Calculated properties

| Crystal | Symmetry | System | Functional | Remark | Result | lab value |
|---|---|---|---|---|---|---|
| ordered Mg₀.₅Zn₀.₅O | R3̄m | - | DFT-PBEsol | - | ΔEf -2.08 eV per atom | - |
| In₄AlP₃As₂ | R3m | C-for-P substitution (next to 3 Al and 1 In), 16.7% C-doped | HSE03 | doubtful: the moment doesn't fit the electron count, so bands are partly filled on this k-mesh | calculated gap between the highest occupied and lowest unoccupied levels 0.000 eV; total magnetic moment per cell 0.556 μ_B; maximum site-projected spin moment 0.341 μ_B | - |
| Pd2GeSi | P21 | (100) surface, 9.9 Å film | RPBE | - | vacuum work function 4.37 eV | - |
| Ge2Sc2Se2Te3 | Cm | (010) surface, 11.4 Å film | DFT-PBEsol | - | ionization energy 4.74 eV | - |
| yttrium orthoniobate (YNbO₄) | P2/c | (001) facet, 7.9 Å slab | DFT (LDA) | doubtful: it includes the strain energy of another functional's geometry | surface energy per unit area 1.37 J/m2 | - |
| Ta₂NbN₃ | Amm2 | (010) facet, 7.3 Å slab | DFT-PBEsol | - | vacuum work function 4.35 eV | - |
| wurtzite magnesium telluride | P6₃mc | (112̄0) facet, 11.4 Å slab | PBE0@PBE | - | calculated bandgap 4.11 eV | bulk MgTe (β, wurtzite, P63mc): band gap = 3.49 eV (direct) |
| 2H-WSSe | - | two-dimensional structure, 1-layer slab | DFT-PBE | - | calculated bandgap 1.72 eV | WSSe (P3m1): optical gap = 1.84 eV (film, 1 layer, photoluminescence band centre) |
| NiZnInBi | P3m1 | - | MACE-MPA-0 (machine-learned potential) | - | bulk elastic modulus 57 GPa | - |
| SnSi₂CGe₂ | Imm2 | (100) facet, 7.5 Å slab | DFT-PBEsol | doubtful: it includes the strain energy of another functional's geometry | surface energy per unit area 1.21 J/m2 | - |
| AgCu | P3m1 | (112̄0) facet, 5.5 Å slab | DFT (LDA) | - | density of states N(E) averaged over approximately EF ± 0.2 eV 0.359 states/eV per atom | - |
| Lu₂Si₄TaNbO₁₆ | P4̄m2 | - | MACE-MPA-0 (machine-learned potential) | - | G_Hill 93.90 GPa; Young's modulus (Voigt–Reuss–Hill average) 244.1 GPa; Γ-point frequency of the computational cell's topmost phonon branch 1037 cm⁻¹; mixing energy relative to LuSi₂NbO₈ and LuSi₂TaO₈ in the I4̄m2 structure 0.052 meV/atom; Poisson's ratio (Voigt–Reuss–Hill average) 0.300; longitudinal sound speed in the polycrystalline material 7.295 km s⁻¹ | - |
| PtPd | C2/m | (100) facet, 4.6 Å slab | DFT-PBEsol | doubtful: it includes the strain energy of another functional's geometry | surface energy per unit area 1.87 J/m2 | - |
| Fe2CoNi | P4/mmm | (110) surface, 4.1 Å film | revPBE | doubtful: it includes the strain energy of another functional's geometry | surface energy per unit area 2.02 J/m2 | - |
| Ba₂Sr₂Mg₂P₃Cl₃ | Cm | - | DFT-r2SCAN | - | effective mass of electrons 0.30 m_0 | - |
| SnSi₄C₃Ge₂ | Cm | P-for-Ge substitution (site 2 of 2), 1/6 substitution | PET-OMat-S (machine-learned potential) | - | ΔE_sub -0.97 eV | - |